DFT results

Compound; Symmetry; System; Functional; Remark; Result; observed
antifluorite dipotassium sulfide; -; P = 8 GPa; DFT (PBEsol); -; "Poisson's ratio νH in the Hill approximation 0.439; vL (polycrystal) 5.074 km s⁻¹; transverse sound velocity vt of the polycrystalline aggregate 1.674 km s⁻¹; Debye temperature ΘD from the average sound velocity 191.9 K"; -
germanium-I; -; P = 3 GPa; DFT (PBEsol); -; "Poisson's ratio νH in the Hill approximation 0.241; vL (polycrystal) 5.216 km s⁻¹; transverse sound velocity vt of the polycrystalline aggregate 3.047 km s⁻¹; Debye temperature ΘD from the average sound velocity 359.5 K"; "Ge (3-layer polytype, Fd-3m) at ambient pressure: Debye temperature = 360 K (calorimetric, fitted where Cm = half of 3R); Ge (Fd-3m) at ambient pressure: Poisson's ratio = 0.207 (isotropic average of measured elastic constants), longitudinal speed of sound = 5400 m/s, or 5.4 km/s; Ge (cubic, Fd-3m) at ambient pressure: transverse speed of sound = 3.2 km/s"
rock-salt MgS; Fm-3m; -; DFT (PBEsol); -; "Poisson's ratio νH in the Hill approximation 0.216; vL (polycrystal) 7.504 km s⁻¹; transverse sound velocity vt of the polycrystalline aggregate 4.518 km s⁻¹; Debye temperature ΘD from the average sound velocity 574.3 K"; -
cubic boron monoarsenide; F-43m, No. 216; P = 12 GPa; DFT (PBEsol); -; "Poisson's ratio νH in the Hill approximation 0.200; vL (polycrystal) 8.195 km s⁻¹; transverse sound velocity vt of the polycrystalline aggregate 5.021 km s⁻¹; Debye temperature ΘD from the average sound velocity 707.4 K"; "BAs (cubic, F-43m) at ambient pressure: Poisson's ratio = 0.22; BAs (zincblende, F-43m) at ambient pressure: Debye temperature = 800 K"
half-Heusler LiCdAs; F-43m; -; DFT (PBEsol); -; "Poisson's ratio νH in the Hill approximation 0.245; vL (polycrystal) 4.256 km s⁻¹; transverse sound velocity vt of the polycrystalline aggregate 2.473 km s⁻¹; Debye temperature ΘD from the average sound velocity 299.7 K"; -
zinc-blende gallium(III) nitride; -; -; PET-OMAD-S (machine-learned potential); -; "Poisson's ratio νH in the Hill approximation 0.265; vL (polycrystal) 7.159 km s⁻¹; transverse sound velocity vt of the polycrystalline aggregate 4.049 km s⁻¹; Debye temperature ΘD from the average sound velocity 596.0 K"; "GaN (P63mc): Poisson's ratio = 0.255 (isotropic average of measured elastic constants), transverse speed of sound = 4.444 km/s (single crystal, average of measured single-crystal elastic constants), Debye temperature = 600 K (298 K); GaN (wurtzite, P63mc): longitudinal speed of sound = 8 km/s"
TiPtSi; F-43m; -; DFT (PBEsol); -; "Poisson's ratio νH in the Hill approximation 0.320; vL (polycrystal) 5.555 km s⁻¹; transverse sound velocity vt of the polycrystalline aggregate 2.859 km s⁻¹; Debye temperature ΘD from the average sound velocity 373.7 K"; -
Cs2NaInF6; Fm-3m; -; DFT (PBEsol); -; "Poisson's ratio νH in the Hill approximation 0.272; vL (polycrystal) 3.679 km s⁻¹; transverse sound velocity vt of the polycrystalline aggregate 2.058 km s⁻¹; Debye temperature ΘD from the average sound velocity 263.0 K"; -
antiperovskite Sr3NSb; -; -; DFT (PBEsol); -; "Poisson's ratio νH in the Hill approximation 0.177; vL (polycrystal) 4.651 km s⁻¹; transverse sound velocity vt of the polycrystalline aggregate 2.913 km s⁻¹; Debye temperature ΘD from the average sound velocity 318.4 K"; -
cubic Laves phase LuAl2; Fd-3m; -; r2SCAN meta-GGA; -; "Poisson's ratio νH in the Hill approximation 0.182; vL (polycrystal) 5.332 km s⁻¹; transverse sound velocity vt of the polycrystalline aggregate 3.323 km s⁻¹; Debye temperature ΘD from the average sound velocity 408.2 K"; Debye temperature = 384 K (calorimetric, low-temperature heat capacity)
molybdenum (Mo); Im-3m, No. 229; -; DFT (PBEsol); -; "Poisson's ratio νH in the Hill approximation 0.306; vL (polycrystal) 6.571 km s⁻¹; transverse sound velocity vt of the polycrystalline aggregate 3.476 km s⁻¹; Debye temperature ΘD from the average sound velocity 465.4 K"; Poisson's ratio = 0.32 (bcc, 298 K), longitudinal speed of sound = 6.3 km/s, transverse speed of sound = 3.4 km/s (293 K), Debye temperature = 470 K (bcc (β), calorimetric, low-temperature specific heat)
body-centered cubic tantalum metal; -; -; PET-OMAD-S (machine-learned potential); -; "Poisson's ratio νH in the Hill approximation 0.431; vL (polycrystal) 3.527 km s⁻¹; transverse sound velocity vt of the polycrystalline aggregate 1.230 km s⁻¹; Debye temperature ΘD from the average sound velocity 159.9 K"; Poisson's ratio = 0.36 (bcc), longitudinal speed of sound = 4.19 km/s (polycrystal, ambient reference value in a shock-compression study), transverse speed of sound = 2040 m/s (polycrystal), Debye temperature = 240 K (low-temperature value)
Mg2Si; Fm-3m; -0.8% biaxial strain in the (001) plane; DFT (PBEsol); doubtful; Poisson's ratio νH in the Hill approximation 0.182; unstrained Mg2Si (Fm-3m): Poisson's ratio = 0.18
Ag3OI; Pm-3m, No. 221; -; DFT (PBEsol); -; Poisson's ratio νH in the Hill approximation 0.480; -
rock-salt barium sulphide; Fm-3m, No. 225; (111) in-plane biaxial strain of +0.75%; DFT (PBEsol); -; "Poisson's ratio νH in the Hill approximation 0.260; vL (polycrystal) 4.256 km s⁻¹; transverse sound velocity vt of the polycrystalline aggregate 2.424 km s⁻¹; Debye temperature ΘD from the average sound velocity 252.3 K"; -
Mo3Ti; Cmmm, No. 65; -; r2SCAN meta-GGA; -; "Poisson's ratio νH in the Hill approximation 0.312; vL (polycrystal) 6.314 km s⁻¹; transverse sound velocity vt of the polycrystalline aggregate 3.298 km s⁻¹; Debye temperature ΘD from the average sound velocity 438.5 K"; -